DFT results

r2SCAN run on ordered CdTe0.8Se0.2 (space group No. 156), interstitial lithium atom (remark: may include the filling of a band) finished: Eb of one added Li atom = 0.30 eV, voltage on addition of one Li atom = 0.30 V
r2SCAN run on Tl4Nb4O13 (space group No. 216) finished: volumetric mass density = 7.73 g/cm^3, energy above the convex hull of competing phases = 45 meV atom⁻¹, cohesive energy (E_coh) = 5.58 eV/atom, DOS at the Fermi level = 0.03 per eV per atom
r2SCAN run on Cu3VSe3S (space group R3m) finished: volume = 21 Å³ per atom
r2SCAN+rVV10 run on Sm3GaO6 (space group No. 36) finished: volume = 14 Å³ per atom; vs observed: volume = 14.28 Å³/atom (diffraction)
r2SCAN run on Ba3Al3N5 (space group No. 2) finished: formation enthalpy = -1.2 eV/atom
r2SCAN+rVV10 run on AuSbTe (space group C2/c) finished: bulk elastic modulus = 38 GPa
r2SCAN run on Sc3MgAl (space group No. 63) finished: bulk elastic modulus = 64 GPa
r2SCAN run on Zn3As2 (space group No. 137) finished: net spin moment = 0.0 μ_B/atom
r2SCAN+rVV10 run on Cu2CdGeTe3Se (space group Cm) finished: G-modulus = 23 GPa, Young modulus = 60 GPa
PBEsol run on Sr2Nb5O9 (space group No. 123) finished: G-modulus = 105 GPa, Young modulus = 268 GPa
r2SCAN run on Mg3NF3 (space group No. 221) finished: bulk elastic modulus = 120 GPa
r2SCAN run on Ag4HgSi2S7 (space group Cc), (100) surface finished: specific surface energy = 0.3 J/m^2
r2SCAN+rVV10 run on As2Se5 (space group Fdd2) finished: formation enthalpy = 0.0 eV/atom
HSE06 run on MnSb2O6 (space group No. 150) finished: volume = 12 Å³ per atom; vs observed: volume = 11.75 Å³/atom (diffraction)
r2SCAN run on Ti2InC MAX phase finished: formation enthalpy = -0.8 eV/atom
TASK run on Re2O5(SO4)2 (space group Pba2) finished: calculated Eg^dir − Eg (TASK) = 0.01 eV